formula  symmetry  system  theory  atomic volume [A^3/atom]  lab value
marcasite-type ruthenium diantimonide  -  -  DFT-PBEsol  21  volume 21.05 Å³/atom (diffraction)
ordered Ge0.5Si0.5O2  P21212  biaxial ε∥ = +2.4%, (100) plane  rigid-ion Morse (force field)  9  -
PbCdS2  I4/mcm  -  PET-OMat-S (machine-learned potential)  23  -
Si6CGe5  P3m1  biaxial ε∥ = -3%, (0001) plane  DFT-PBEsol  19  -
RuCo4Ni2  Cm  -1.6% biaxial strain in the (010) plane  DFT-PBEsol  11  -
GeSi3C3Sn  P3m1  -  SevenNet-l3i5 (machine-learned potential)  14  -
MoW2O9  Cmmm  biaxial ε∥ = +3%, (100) plane  DFT-PBEsol  16  -
Bi3Ga2In  P3m1  -  PET-OMAD-S (machine-learned potential)  34  -
fcc elemental silver  -  -  MACE-MPA-0 (machine-learned potential)  18  volume 16.87 Å³/atom (diffraction)
InGaSSe  Pm  -  PBE+D3(BJ)  25  -
B2NP  P-6m2  -  optB88-vdW  12  -
AuNaTe  P63/mmc  -  DFT-PBEsol  26  volume 25.54 Å³/atom (diffraction)